* CsLuCdTe3 (space group Cmcm): HSE06 calculated energy gap 2.2 eV
* As (space group Cmce): PBE calculated energy gap 0.0 eV [expt.: band gap = 0.29 eV (quoted from a scanning tunnelling study)]
* FeSiF6 (space group P-1): r2SCAN+U calculated energy gap 3.5 eV
* LaBr2F (space group P63/mmc): HSE06 calculated energy gap 4.9 eV
* NaMgF3 (sodium magnesium fluoride) (space group Pm-3m): r²SCAN calculated energy gap 7.1 eV
* KHBPO5 (space group Cc): HSE06 calculated energy gap 7.5 eV
* Tl3(CO3)F (space group P63/m): r²SCAN calculated energy gap 2.9 eV
* RbTlTe (space group P31m): HSE06 calculated energy gap 1.1 eV
* YFeO3 (yttrium orthoferrite) (space group R3c): r²SCAN calculated energy gap 2.0 eV [expt.: YFeO3 (Pnma): band gap = 2.6 eV]
* Cs2PdI4 (space group I4/mmm): HSE06 calculated energy gap 1.9 eV
* MgGa2Te4 (space group I-42m): HSE06 calculated energy gap 1.2 eV
* TlAg5S3 (space group P63/mcm): HSE06 calculated energy gap 1.2 eV
* MgAlPSe (space group Pmn21): HSE06 calculated energy gap 3.2 eV
* FeNb2O6 (space group C2/m): r2SCAN+U calculated energy gap 1.9 eV [expt.: FeNb2O6 (columbite, Pbcn): band gap = 2.08 eV (Fe2+ to Nb5+ charge transfer)]
* Ca3Mn2N2F4 (space group Immm): HSE06 calculated energy gap 1.7 eV
* MoSBr (space group F-43m): r2SCAN+D4 calculated energy gap 1.1 eV